crystal; space group; case; theory; remark; calculated bandgap [eV]; expt.
cubic CaZnSn; #216; -; vdW-DF-cx; -; 0.0; -
tetragonal Zr3Au; #123; (110) surface, d_slab = 9.0 Å; PBEsol; -; 0.0; bulk Zr3Au (Pm-3n): band gap 0 eV (a metal, no gap)
Bi2SSe2; Pnma; (010) surface, 8.1 Å film; HSE06; -; 2.3; -
monoclinic Al2O3; #14; (001) surface, d_slab = 5.0 Å; HSE06; -; 5.6; bulk Al2O3 (phase not stated): band gap 8.8 eV
cubic Nb2MoCo; #225; (110) surface, d_slab = 4.4 Å; optPBE-vdW; -; 0.0; -
tetragonal BaMgBiF; #129; (100) surface, d_slab = 7.0 Å; r²SCAN+D3(BJ)-ATM; -; 0.8; bulk BaMgBiF (LaOAgS-type (1111) tetragonal, P4/nmm): band gap 0.9 eV (powder, diffuse reflectance)
rhombohedral Ba3MoO6; #148; -; evGW0@r²SCAN; -; 4.2; -
rhombohedral Ca2LaZn2Ga2; #166; (11-20) surface, d_slab = 11.1 Å; HSE06; -; 0.0; -
monoclinic CoAgAl5; #8; -; r2SCAN; -; 0.0; -
cubic BeZn3S4; #215; -; HSE06; -; 4.0; -
tetragonal Ir3Ga2Al; #123; -; HSEsol; -; 0.0; -
monoclinic Na2LaSbTe2S2; #10; -; HSE06; -; 1.6; -
trigonal YAgS2; #156; -; HISS; -; 3.7; -
orthorhombic YAuSi; #62; (001) surface, d_slab = 11.6 Å; PBEsol; -; 0.0; -
tetragonal Sr3CaZn2; #123; -; HSE06; -; 0.0; -
TiOsRuSi; F-43m; -; HSE06; -; 0.8; -
Pd5Ag3; Fmmm; -; HSE06; -; 0.0; -
triclinic Au2GeBi2; #2; (001) surface, d_slab = 9.0 Å; HSE06; -; 0.0; -
tetragonal Ba2HfS2Se2; #139; (100) surface, d_slab = 12.3 Å; HSE06; -; 1.5; -
cubic SrAuP; #198; -; r²SCAN+D4; -; 0.8; -
trigonal PdNi2InSb; #156; (11-20) surface, d_slab = 6.3 Å; HSE06; -; 0.0; -
hexagonal Cu6AuSn; #187; -; r2SCAN; -; 0.0; -
orthorhombic Cu2Au2InSb; #44; -; PBEsol; -; 0.0; -
hexagonal La3PdGa3Ge2; #189; (10-10) surface, d_slab = 6.3 Å; HSE06; -; 0.0; -
In5Sb2PS3; Pmm2; -; HSE06; -; 0.8; -
RhIn4; P4/mmm; (001) surface, 17.9 Å film; r²SCAN+rVV10; -; 0.0; -
CsRbSe6; P1; -; HSE06; -; 2.0; -
tetragonal Fe3Pd5; #123; (110) surface, d_slab = 3.8 Å; HSE06; -; 0.0; -
monoclinic ScGeSbTe4; #8; -; GW (G0W0@r²SCAN); -; 0.7; -
CoAl3; P63/mmc; (0001) surface, 11.2 Å film; PBEsol; -; 0.0; -
tetragonal Rh4InSn6; #121; -; r²SCAN+SOC; -; 0.0; -
rhombohedral HoTlSe2; #166; -; HISS; doubtful; 1.6; -